Simulation summary

Within DFT (PBEsol), NbNiCuAl (space group P63mc) (on the lattice of ZrNiCuAl) is found to have a phonon-limited in-plane resistivity ρab at 300 K of 99.27 μΩ cm, a c-axis electron-phonon resistivity at 300 K of 128.2 μΩ cm, an electron-phonon coupling parameter of 0.543 and a mean free path le of conduction electrons at 300 K of 2.021 nm.
Within DD-RSH-CAM, lead cadmium iodide (Pb2CdI6) (space group P-31m) (-2.25% biaxial strain in (0001), no Poisson relaxation) is found to have a calculated Eg of 3.5 eV.
Hf3STe4Se (space group P1) was studied in rVV10, where its cell volume per atom equals 30 Å³ per atom.
the Cs-Ba-Sr-Bi compound Cs4BaSr3Bi4 (space group I-42m) (+0.8% (001) biaxial strain) was studied in DFT (PBEsol) (remark: without LO-TO splitting), where its highest optical phonon frequency at Γ equals 131 1/cm.
Within HSE06 hybrid DFT, YHfN (space group P-6m2) is found to have a lowest optical phonon frequency at Γ (imaginary shown as negative) of 58.50 1/cm.
Within r2SCAN+D3(BJ), SnCd4GeO8 (space group C2/m) (+0.5% (010) biaxial strain) is found to have an energy relative to the unstrained structure of 0.419 meV/atom and a mean in-plane stress σ∥ (positive = tensile) of 1.023 GPa.
TaP2 (space group P-1) was studied in DFT (PBEsol), where its elastic Debye temperature θD equals 492.4 K.
InAl3P2Sb2 (space group R3m) (+1% biaxial strain in the (0001) plane) was studied in r2SCAN+D4+SOC, where its energy relative to the unstrained structure equals 2.257 meV/atom and its mean in-plane stress σ∥ (positive = tensile) equals 1.379 GPa.
scandium zirconium oxide (ScZr3O) (space group Pm-3m) was studied in HSE06 hybrid DFT, where its formation enthalpy equals -1.1 eV/atom.
Ca2AsPS6 (space group R3) (-1% (0001) biaxial strain) was studied in MACE-MPA-0+D3(BJ) (machine-learned potential), where its energy relative to the unstrained structure equals 1.228 meV/atom and its mean in-plane stress σ∥ (positive = tensile) equals -0.870 GPa.
Within DFT-LDA, gamma-CuI (space group F-43m) is found to have a Hill-averaged Poisson ratio of 0.353, a speed of sound (longitudinal, polycrystalline) of 3.599 km/s, a polycrystalline transverse sound velocity of 1.717 km/s and an elastic Debye temperature θD of 195.8 K. As measured, it has a longitudinal speed of sound of 2.797 km/s (zincblende, single crystal, 300 K, Hill average of single-crystal constants, ultrasonic pulse) and a Debye temperature of 165 K (from elastic constants, from the elastic constants measured by Hanson et al.).
SnRb2F2Cl4 (space group C2/m) (in the unit cell of Rb2GeF2Cl4) was studied in HSE06 hybrid DFT, where its calculated Eg equals 4.9 eV.
MnCoNiAl (space group F-43m) was studied in HSE06 hybrid DFT, where its c44 equals 126.2 GPa, its highest spin moment of any atom equals 3.796 Bohr magnetons, its Hill-averaged Poisson ratio equals 0.213, its speed of sound (longitudinal, polycrystalline) equals 6.203 km/s, its polycrystalline transverse sound velocity equals 3.747 km/s and its elastic Debye temperature θD equals 536.9 K.
Within DD-r2SCANH+SOC, BaS2O6 (space group R3) (in the unit cell of CaS2O6) is found to have a calculated lowest direct band-gap energy E_dir of 9.962 eV.
Zn2SnSiAs4 (space group I-42m) was studied in HSE06 hybrid DFT, where its cell volume per atom equals 23 Å³ per atom.
Within vdW-DF3-opt2, h-BN (shear strain of +3% between the [1-100] and [0001] directions) is found to have a calculated Eg of 4.1 eV. As measured, unstrained BN (hexagonal, P63/mmc) has a band gap of 5.9 eV.
Within PET-OMAD-S (machine-learned potential), iridium palladium silicide (IrPdSi) (space group F-43m) (remark: without LO-TO splitting) is found to have a highest optical phonon frequency at Γ of 367 1/cm.
tin bismuth selenide (SnBi4Se7) (space group P-3m1) was studied in HSE06 hybrid DFT, where its calculated lowest direct band-gap energy E_dir equals 0.728 eV and its directionally averaged hole effective mass (harmonic mean) equals 0.303 m_0.
Within TM, the Nb-V-Zn compound Nb2VZn (space group P4/mmm) (remark: doubtful: it includes the strain energy of another functional's geometry) is found to have a formation enthalpy of 0.0 eV/atom.
Within optB88-vdW, ScNbSi (space group P4/nmm) is found to have a density of electronic states g(E) within roughly 0.4 eV on either side of the Fermi level of 0.798 states/eV per atom.
CaSb2HfO6 (space group R3) (in the unit cell of CaSb2TiO6) was studied in r2SCAN meta-GGA, where its calculated lowest direct band-gap energy E_dir equals 3.727 eV.
Within r2SCAN meta-GGA, SnGaInZnN4 (space group Pm) is found to have a mean interatomic distance between gallium and its 4 nearest neighbouring atoms of 1.975 Å and a mean interatomic distance between indium and its 4 nearest neighbouring atoms of 2.155 Å.
Within DFT-LDA, the W-Al compound WAl2 (space group Cmcm) is found to have a density of electronic states g(E) within roughly 0.2 eV on either side of the Fermi level of 0.270 states/eV per atom.
ScYNaKTe4 (space group P2/m) was studied in DFT (PBEsol), where its formation enthalpy equals -1.3 eV/atom.